First-principles data

Formula, Symmetry, Functional, Theoretical band gap E_g [eV], expt.
Al2SiO5, "C2/m, No. 12", r2SCAN, 6.14, "Al2SiO5 (Pnma): band gap 9.1 eV (single crystal, XPS valence edge plus core-level electron energy loss onset)"
SrSnTe2, Pm, HSE06, 0.99, -
NbZnAl2, I-4m2, r2SCAN, 0.00, -
MgGa2Se4 (magnesium gallium selenide), "Pnnm, No. 58", G0W0 with spin-orbit coupling, 2.83, "MgGa2Se4 (defect chalcopyrite-like, tetragonal, I-4): band gap 2.96 eV (powder, 300 K, UV-Vis-NIR diffuse reflectance)"